First-principles data

Crystal & Symmetry & Case & Theory & Atomic volume [A^3/atom] & observed \\
\hline
Be2Cd2STe3 & Pmm2 & - & PET-MAD-S 1.6 (machine-learned potential) & 26.0 & - \\
BiCdInBr$_4$Cl$_2$ & C2 & - & PET-OMAD-S (machine-learned potential) & 33.5 & - \\
AlSc$_2$N$_3$ & P$\bar{3}$m1 & -0.5% (0001) biaxial strain & r2SCAN & 10.3 & - \\
MgZn4Se2Te3 & R3m & +2% uniaxial strain along [1-100] & r2SCAN & 27.3 & - \\
Nb$_5$Ge & P2/m & - & PBEsol & 17.0 & - \\
ordered Ga$_{0.4}$Al$_{0.6}$P & R3m & P = 2 GPa & LDA & 19.5 & - \\
tetragonal BaCa$_2$OP$_2$Sr & I4mm & uniaxially strained by +1% along [001] & HSE06 & 24.8 & - \\
RbC2O2 & C2/m & - & PBEsol & 16.7 & - \\
GaAlAg$_2$SSe$_3$ & P1 & - & PBEsol & 23.2 & - \\
VW2N3 & Cm & - & r2SCAN+D3(BJ) & 9.6 & - \\
orthorhombic PbCl$_2$ & - & P = 2 GPa & r2SCAN & 25.1 & PbCl2 (Pnma) at ambient pressure: volume 25.91 Å³/atom (diffraction) \\
ScBa$_2$O$_3$ & Immm & under uniaxial strain of +0.75% in the [001] direction & PBEsol & 18.0 & - \\
Li$_2$Ge$_4$Sb$_5$As & Cm & - & r2SCAN & 28.2 & - \\
antiperovskite InSc$_3$N & - & - & MACE-MPA-0 (machine-learned potential) & 17.9 & volume 17.60 Å³/atom (diffraction) \\
Zr$_4$C$_2$SbP & P$\bar{6}$m2 & - & r2SCAN+rVV10 & 16.8 & - \\
AlZrHf$_2$C$_4$ & Pmmm & - & vdW-DF-C09 & 12.0 & - \\